hexagonal Ba1 Hg1 O2 (P63/mmc) by DD-RSH-CAM -> computed min. direct gap 5.503 eV
cubic H4 Sn1 (I-43m) by r²SCAN+D3(BJ) -> computed min. direct gap 6.140 eV
monoclinic K2 O5 S2 (P21/m) by r²SCAN -> computed min. direct gap 3.835 eV
rhombohedral LaGaO3 (R-3c), +2.4% uniaxial strain along [1-100] by HSE06 -> computed min. direct gap 5.397 eV; vs measured: unstrained LaGaO3 (Pnma): band gap = 4.4 eV
tetragonal Cs1 Mg1 Na1 Se2 (I-4m2) by PBEsol -> computed min. direct gap 2.215 eV
rhombohedral Al1 H6 Y1 (R-3m) by HSE06 (remark: doubtful) -> computed min. direct gap 2.295 eV
rhombohedral La2 Se3 (R-3c) by DD-r²SCANH -> computed min. direct gap 3.603 eV; vs measured: La2 Se3 (I-43d): band gap = 2.3 eV
AlSbSiS (P3m1) by HSE06+D3(BJ) -> computed min. direct gap 1.482 eV